DFT results

Task: estimate the r2SCAN result for ZnRh₂O₄ spinel.
Answer: formation energy from the elements -1.15 eV/atom

Task: estimate the HSE06 result for Rb2Si2O5 (space group P-43m) (temperature: 300).
Answer: lattice thermal conductivity along the c axis at room temperature (BTE, HSE06) 1.12 W/m·K

Task: estimate the r2SCAN+rVV10 result for the (101) surface of HfZrSe2S4 (space group Pm).
Answer: surface energy per unit area 0.32 J m-2

Task: estimate the r2SCAN result for CaGaN (space group P4/nmm).
Answer: magnetization M 0.00 μB per atom

Task: estimate the r2SCAN result for Na2BiInSe4 (space group P2/c).
Answer: formation energy from the elements -0.88 eV/atom

In the lab, AgSbO3 (Fd-3m) shows a band gap of 2.3 eV (powder, spectroscopic ellipsometry).
Q: What does HSE06 give for defect pyrochlore AgSbO₃?
A: The computed E_g (direct) is 2.08 eV.

Q: What does r2SCAN give for SmNi₂B₂C (space group I4/mmm)?
A: The density is 7.55 g/cm3, the E_compound − E_competing phases is -37 meV per atom and the DOS at the Fermi level is 0.42 per eV per atom.

Task: estimate the r2SCAN result for Th₂Zn₁₇ (space group R-3m).
Answer: magnetization M 0.00 μB per atom

Task: estimate the r2SCAN result for Cu₁₂Al₃Si₄ (space group I-43d).
Answer: density 6.81 g/cm3, E_compound − E_competing phases 127 meV per atom, E_coh per atom 4.03 eV/atom and DOS at the Fermi level 0.32 per eV per atom

Q: What does AMSET without the carriers' screening of phonons (r2SCAN's bands fitted to HSE06's, with spin-orbit coupling) give for TeSe₂ (space group P2/c) (temperature: 300, bands: hse06, carriers: holes, doping: 19)?
A: The AMSET thermopower at room temperature for 10¹⁹ cm⁻³ hole doping is 294 uV/K, the (S²σ)_max for hole doping (AMSET, T = 300 K) is 7.3 μW/(cm K²), the AMSET best-axis power factor S²σ at optimal hole doping at room temperature is 9.1 μW/(cm K²), the best-to-worst-axis S²σ ratio at room temperature from AMSET, at the hole concentration that maximises the best-axis S²σ is 1.4 and the peak p-type ZT at room temperature with an assumed lattice thermal conductivity is 0.20.

Q: What does r2SCANh give for ZnAlON (space group I4₁md) (remark: without LO-TO splitting)?
A: The ω_max(Γ) is 672 cm^-1.

Q: What does r2SCAN give for Li₂NbSbO₆ (space group R3)?
A: The atomic volume is 10.4 Å³/atom.

Task: estimate the the Boltzmann equation for a metal (on r2SCAN's electron-phonon coupling, with PBEsol's spin-orbit correction) result for Hf₃C₂Te (space group P6₃/mmc) (spin-orbit: if heavy).
Answer: resistivity due to electron-phonon scattering at room temperature 21.19 μΩ·cm, r2SCAN electron-phonon resistivity at room temperature in the lowest-resistivity direction, including any SOC correction 18.14 μΩ·cm, ratio of worst-direction to best-direction resistivity in r2SCAN, after any SOC correction 1.76, electronic mean free path ℓ at room temperature from r²SCAN, with any spin–orbit coupling correction included 15.5 nm, Drude relaxation time at room temperature (r2SCAN, with any spin-orbit correction) 24.7 fs and r2SCAN resistivity of a square wire of width 8 nm at room temperature, including any spin-orbit correction 46.8 μΩ·cm

Q: What does r2SCAN give for BiSbF₆ (space group Pmn2₁)?
A: The G-modulus is 12 GPa and the elastic modulus (E) is 29 GPa.

Task: estimate the r2SCAN result for Sc₂Ti₃O₉ (space group Cmc2₁).
Answer: atomic volume 12.0 Å³/atom

Q: What does r2SCAN+rVV10 give for RbTlCdSe3 (space group Cc)?
A: The atomic volume is 32.0 Å³/atom.

Task: estimate the r2SCAN result for Pb2TiO4 (space group P42/mbc).
Answer: formation energy from the elements -2.16 eV/atom

Q: What does Boltzmann transport with scattering in proportion to the density of states (r2SCAN's bands fitted to HSE06's, with spin-orbit coupling) give for WSi₂ (space group P6₂22)?
A: The thermoelectric power of the undoped compound at 600 K, with relaxation time inversely proportional to the density of states is -185 uV/K, the Seebeck coefficient α with DOS-proportional scattering at an n-type carrier density of 10²⁰ cm⁻³ and 600 K is -102 uV/K and the p-type Seebeck coefficient S (10²⁰ cm⁻³, 600 K, DOS-proportional scattering) is 154 uV/K.

Q: What does r2SCAN+rVV10, without spin-orbit coupling, over all directions give for Ba2Ga2GeP2N8 (space group Pmn21)?
A: The electron effective mass is 0.43 m_e.

Q: What does linear response in r2SCAN give for La₂SnSe (space group P4/mmm)?
A: The EPC constant λ calculated with r2SCAN is 0.10.

Q: What does r2SCAN give for Na₂Mg₂Al(PO₄)₃ (space group Ibca)?
A: The formation energy from the elements is -2.71 eV/atom.

Q: What does HSE06 give for Ba₄YBi₂NbO₁₂ (space group P2/m)?
A: The computed bandgap energy is 1.70 eV.

Q: What does r2SCANh give for NdTiTaO₆ (space group Pna2₁) (remark: 4f levels left out)?
A: The computed E_g (direct) is 4.47 eV and the computed band-gap energy (incl. SOC) is 4.45 eV.

Task: estimate the r2SCAN result for Ag₂ZnSiTe₄ (space group I-4).
Answer: E_compound − E_competing phases -7 meV per atom